Simulation summary

## cubic lead metastannate (Pm-3m), in the unit cell of PbTiO3
HSEsol results
calculated band gap Eg: 3.93 eV
experiment: unstrained PbSnO3 (Fd-3m): band gap 2.8 eV (powder, UV-vis diffuse reflectance)

## MgZnSSe (P3m1), at 6 GPa
GGA-PBEsol results
calculated band gap Eg: 2.16 eV

## Na2TaNbO6 (R3)
HSE results
calculated band gap Eg: 4.09 eV

## orthorhombic GeHf2O8Si (Cmm2), +3.6% [001]/[100] shear strain
HSE06@PBE results
calculated band gap Eg: 4.68 eV

## rhombohedral Al3In2P5 (R3m)
HSE03 results
calculated band gap Eg: 1.86 eV

## cubic ceria, biaxial ε∥ = +0.5%, (001) plane
RPBE results
calculated band gap Eg: 1.87 eV
experiment: unstrained CeO2 (Fm-3m): band gap 3.2 eV (approximate value)

## tetragonal sodium lanthanum titanate (P4/mmm)
PBE+U results
calculated band gap Eg: 2.38 eV

## tetragonal AlSe4Ta (I41md)
LDA results
calculated band gap Eg: 0.00 eV

## monoclinic GeSi3 (P2/m), uniaxial [100] strain of +1%, laterally clamped
HSE06@PBE results
calculated band gap Eg: 0.77 eV

## monoclinic titanium orthosilicate (P2), +3% [001] uniaxial strain
HSE results
calculated band gap Eg: 5.71 eV

## trigonal Al4SSe3 (P3m1), in the unit cell of Ga4Se3S
TPSS results
calculated band gap Eg: 1.12 eV

## orthorhombic AlAs3GaIn (Pmm2), uniaxial [001] strain of +1.5%, laterally clamped
PBE0 results
calculated band gap Eg: 1.87 eV

## rhombohedral Al3BiO6 (R3)
HSE results
calculated band gap Eg: 3.88 eV

## Au5Cl4Br (I4/mmm)
PBEsol0 results
calculated band gap Eg: 0.77 eV

## tetragonal BaO6PbZr2 (P4/mmm)
GGA-PBEsol results
calculated band gap Eg: 3.29 eV

## cubic Ba3GeSe4 (Pm-3m)
PBE0 results
calculated band gap Eg: 2.09 eV